Within DFT (PBE), AuSbSe$_2$ [C2/m, no. 12] is found to have an electronic DOS g(E$_F$) of 0.250 states/eV per atom.
Within PW91, fcc copper (+3% uniaxial strain along [111], other dimensions held) is found to have an electronic DOS g(E$_F$) of 0.298 states/eV per atom, a mean Fermi velocity ⟨v$_F$⟩ of 11.18 10⁵ m/s, a strain-induced change in total energy of 6.855 meV per atom and a uniaxial stress (+ tensile, − compressive) of 5.590 GPa.
Mg7La [P4/mmm] (+2% biaxial strain in the (001) plane, other dimensions held) was studied in PBE+SOC, where its electronic DOS g(E$_F$) equals 0.558 states/eV per atom.
Cr3Si-type trimolybdenum silicide was studied in DFT (PBE) (remark: doubtful), where its electronic DOS g(E$_F$) equals 0.514 states/eV per atom.
Within DFT (PBE), LaYPt4Ga4 [P4mm] (+2% biaxial strain in the (001) plane, other dimensions held) (remark: doubtful) is found to have an electronic DOS g(E$_F$) of 0.671 states/eV per atom.
BAlAsSb [Pmm2, no. 25] was studied in WC, where its electronic DOS g(E$_F$) equals 0.051 states/eV per atom.
Within WC, EuYN$_2$ [P$\bar{6}$m2, no. 187] (at 5 GPa) is found to have an electronic DOS g(E$_F$) of 0.922 states/eV per atom, a mean Fermi velocity ⟨v$_F$⟩ of 1.367 10⁵ m/s, a degree of spin polarisation around E$_F$ of 100 % and a maximum spin magnetic moment on a single atom of 6.141 μ_B.
Within DFT-LDA, SnReS$_3$Se [P3m1, no. 156] (at 1.5 GPa) is found to have an electronic DOS g(E$_F$) of 0.418 states/eV per atom, a degree of spin polarisation around E$_F$ of 81.61 % and a maximum spin magnetic moment on a single atom of 0.826 μ_B.
Within DFT (PBEsol), Mn$_2$FeCo [P4/mmm, no. 123] (+2% uniaxial strain along [001]) (remark: doubtful) is found to have an electronic DOS g(E$_F$) of 0.901 states/eV per atom.
Within DFT-LDA, AuCu$_2$ [P$\bar{3}$m1, no. 164] is found to have an electronic DOS g(E$_F$) of 0.296 states/eV per atom and a mean Fermi velocity ⟨v$_F$⟩ of 10.43 10⁵ m/s.
Within DFT (PBE), PdAg2 [Immm] (at 9 GPa) is found to have an electronic DOS g(E$_F$) of 0.286 states/eV per atom and a mean Fermi velocity ⟨v$_F$⟩ of 10.31 10⁵ m/s.
Within DFT (PBE), Y$_6$AlC$_2$Pb [P4/mmm, no. 123] is found to have an electronic DOS g(E$_F$) of 0.311 states/eV per atom.
TaNbC2 [P-6m2] (at 3 GPa) was studied in r2SCAN+rVV10, where its electronic DOS g(E$_F$) equals 0.340 states/eV per atom and its mean Fermi velocity ⟨v$_F$⟩ equals 5.681 10⁵ m/s.
CoAg [R$\bar{3}$m, no. 166] was studied in DFT (PBEsol), where its electronic DOS g(E$_F$) equals 1.127 states/eV per atom, its mean Fermi velocity ⟨v$_F$⟩ equals 3.392 10⁵ m/s, its degree of spin polarisation around E$_F$ equals -74.76 %, its maximum spin magnetic moment on a single atom equals 1.750 μ_B and its relative energy E$_{rel}$ (reference: Cmmm structure) equals -53.82 meV per atom.
ordered Zr$_{0.5}$Ti$_{0.5}$Si$_2$ [Amm2, no. 38] was studied in DFT (PBEsol), where its electronic DOS g(E$_F$) equals 0.205 states/eV per atom.
TaGeSi [I4mm, no. 107] was studied in r2SCAN meta-GGA, where its electronic DOS g(E$_F$) equals 0.260 states/eV per atom and its mean Fermi velocity ⟨v$_F$⟩ equals 8.517 10⁵ m/s.
CsRbFe$_4$As$_4$ [Cmmm, no. 65] (-1.2% biaxial strain in the (100) plane) was studied in DFT-LDA, where its electronic DOS g(E$_F$) equals 0.932 states/eV per atom, its degree of spin polarisation around E$_F$ equals -73.50 % and its maximum spin magnetic moment on a single atom equals 1.007 μ_B.
Within AM05, Ti$_4$Al$_2$CN [P$\bar{3}$m1, no. 164] is found to have an electronic DOS g(E$_F$) of 0.498 states/eV per atom.
PbSiGe$_2$ [P3m1, no. 156] (on the lattice of SnSiGe2) was studied in DFT-LDA, where its electronic DOS g(E$_F$) equals 0.228 states/eV per atom and its mean Fermi velocity ⟨v$_F$⟩ equals 4.054 10⁵ m/s.
BaRbFe4As4 [Cmmm] was studied in DFT (PBE), where its electronic DOS g(E$_F$) equals 0.890 states/eV per atom, its degree of spin polarisation around E$_F$ equals -63.91 % and its maximum spin magnetic moment on a single atom equals 0.551 μ_B.
Within DFT-LDA, TiC (titanium carbide) [P6$_3$mc, no. 186] is found to have an electronic DOS g(E$_F$) of 0.134 states/eV per atom.
SnSSe [P$\bar{3}$m1, no. 164] was studied in PBE+D3(BJ), where its electronic DOS g(E$_F$) equals 0.427 states/eV per atom.
SmYO2F2 [R3m] was studied in DFT (PBEsol), where its electronic DOS g(E$_F$) equals 1.857 states/eV per atom, its degree of spin polarisation around E$_F$ equals 100 % and its maximum spin magnetic moment on a single atom equals 4.920 μ_B.
Sb (antimony) [Fm$\bar{3}$m, no. 225] was studied in DFT (PBE), where its electronic DOS g(E$_F$) equals 0.722 states/eV per atom and its mean Fermi velocity ⟨v$_F$⟩ equals 13.43 10⁵ m/s.
Cs$_2$AuAsCl$_6$ [P4/mmm, no. 123] was studied in DFT-LDA (remark: doubtful: the k-mesh, or the interpolation on it, may be too coarse), where its electronic DOS g(E$_F$) equals 0.126 states/eV per atom.
BaMnPbSb [Imm2, no. 44] (on the lattice of BaMnPbBi) was studied in vdW-DF-cx, where its electronic DOS g(E$_F$) equals 0.720 states/eV per atom and its maximum spin magnetic moment on a single atom equals 3.907 μ_B.
Fe$_2$Cu$_2$InAl [P$\bar{6}$m2, no. 187] was studied in DFT (PBEsol), where its electronic DOS g(E$_F$) equals 0.996 states/eV per atom, its degree of spin polarisation around E$_F$ equals -64.57 % and its maximum spin magnetic moment on a single atom equals 2.370 μ_B.
CoSi (cobalt monosilicide) [Pmmn, no. 59] was studied in RPBE, where its electronic DOS g(E$_F$) equals 0.664 states/eV per atom, its mean Fermi velocity ⟨v$_F$⟩ equals 2.769 10⁵ m/s, its degree of spin polarisation around E$_F$ equals 19.41 % and its maximum spin magnetic moment on a single atom equals 0.397 μ_B.
Within r2SCAN meta-GGA, a sheet of NbS2 (+2% biaxial strain in its plane) is found to have an electronic DOS g(E$_F$) of 1.094 states/eV per atom, a strain-induced change in total energy of 11.61 meV per atom and an average in-plane stress (tensile positive) of 2.874 N/m.
Within DFT-LDA, MnS [P63/mmc] (at 9 GPa) is found to have an electronic DOS g(E$_F$) of 0.460 states/eV per atom and a maximum spin magnetic moment on a single atom of 2.447 μ_B. Experimentally, MnS (Fm-3m) at ambient pressure has an ordered moment of 4.54 μB (powder, for Mn, 4.2 K, neutron diffraction).
Within r2SCAN+SOC, Zn$_2$SbI [P$\bar{6}$m2, no. 187] (on the lattice of Zn2AsI) is found to have an electronic DOS g(E$_F$) of 0.284 states/eV per atom and a mean Fermi velocity ⟨v$_F$⟩ of 7.823 10⁵ m/s.
CaCu5-type SrCu$_5$ [P6/mmm, no. 191] was studied in r2SCAN meta-GGA (remark: doubtful), where its electronic DOS g(E$_F$) equals 0.465 states/eV per atom.